{"compound": "ordered CuIn₀.₅Ga₀.₅Se₂", "space_group": "No. 82", "method": "LDA", "volume [Å³ per atom]": 22.4}
{"compound": "SbP4TaO10", "space_group": "Pc", "method": "MACE-MPA-0 (machine-learned potential)", "volume [Å³ per atom]": 15.3}
{"compound": "RuNi", "space_group": "R-3m", "system": "-1.6% biaxial strain in the (0001) plane", "method": "PET-OMat-S (machine-learned potential)", "volume [Å³ per atom]": 12.2}
{"compound": "BiPbO₃", "space_group": "No. 221", "method": "PBEsol", "volume [Å³ per atom]": 16.1}
{"compound": "copper(II) sulfide (CuS)", "space_group": "No. 131", "method": "PBE+D4", "volume [Å³ per atom]": 17.8, "lab value": "CuS (P63/mmc): volume 17.01 Å³/atom (diffraction)"}
{"compound": "Al₉ZnMnTa", "space_group": "No. 187", "method": "SevenNet-0 (machine-learned potential)", "volume [Å³ per atom]": 16.3}
{"compound": "GeTi₃O₈", "space_group": "No. 5", "method": "rigid-ion Morse (force field)", "volume [Å³ per atom]": 22.6}
{"compound": "vanadium arsenide (VAs)", "space_group": "No. 194", "method": "PET-OMat-S (machine-learned potential)", "volume [Å³ per atom]": 15.3}